Simulation summary

Task: estimate the MACE-MPA-0 (machine-learned potential) result for Ru₄NiSi₁₀ (ruthenium nickel silicide) (I4/m).
Answer: bulk modulus K 173 GPa

Task: estimate the LDA+SOC result for the Ru-Cu-Al compound RuCuAl₄ (Cmmm) (-1.5% equibiaxial strain in (100)).
Answer: density of electronic states g(E) within roughly 0.2 eV on either side of the Fermi level 0.315 states/eV per atom

Q: What does DFT (LDA) give for hcp ruthenium (-0.75% equibiaxial strain in (10-10))?
A: The average volume per atom is 13 Å3/atom.
Experimentally, unstrained Ru (P63/mmc) has a volume of 13.57 Å³/atom (diffraction).

Q: What does DFT-PBEsol give for the Pt-Ag-Cu-Al compound Pt₅AgCu₃Al₃ (P2/m) (-2% equibiaxial strain in (100))?
A: The cell length a is 5.656 angstrom, the unit cell dimension b is 3.491 angstrom, the c is 8.570 angstrom, the theoretical density is 13.87 g/cm^3, the average distance from each atom to its closest neighbor is 2.593 angstrom and the minimum first-shell distance around Ag is 2.589 angstrom.

Task: estimate the PET-OMat-S (machine-learned potential) result for the Sr-Ca-Mg compound SrCaMg₄ (P6₃mc) (-1.5% equibiaxial strain in (0001)).
Answer: elastic strain energy 2.428 meV/atom and average of the two in-plane principal stresses (tension taken as positive) -0.917 GPa

Q: What does DFT (LDA) give for B2NP (R3m)?
A: The G_VRH is 198.0 GPa, the E_VRH is 460.1 GPa, the elastic constant C11 is 467.5 GPa, the elastic constant C12 is 89.59 GPa and the elastic constant C13 is 77.74 GPa.

Task: estimate the PBEsol+D3(BJ) result for AuO₂Sb (P3m1) (remark: doubtful).
Answer: direction-averaged hole mass mh (harmonic mean) 1.006 mₑ

Task: estimate the GLLB-SC result for HZO (Pc) (-2.4% equibiaxial strain in (001)).
Answer: computed direct gap Eg,dir 7.187 eV

Task: estimate the DFT-PBE result for GeHfN₈Si₄ (I-4) (+1.5% uniaxial strain parallel to [001]).
Answer: average electron effective mass 0.55 mₑ

Task: estimate the DFT (LDA) result for cubic cesium germanium bromide (Pm-3m).
Answer: average electron effective mass 0.07 mₑ

Task: estimate the optB88-vdW result for In₅P₃Sb₂ (I-4m2) (remark: doubtful: it includes the strain energy of another functional's geometry).
Answer: heat of formation -0.1 eV/atom

Q: What does DFT-PBEsol give for KLaHf₂O₆ (potassium lanthanum hafnium oxide) (Fm-3m)?
A: The theoretical density is 7.685 g/cm^3, the average distance from each atom to its closest neighbor is 2.212 angstrom, the cell length a is 8.170 angstrom and the average Hf-site bond length (6 nearest neighbors) is 2.043 angstrom.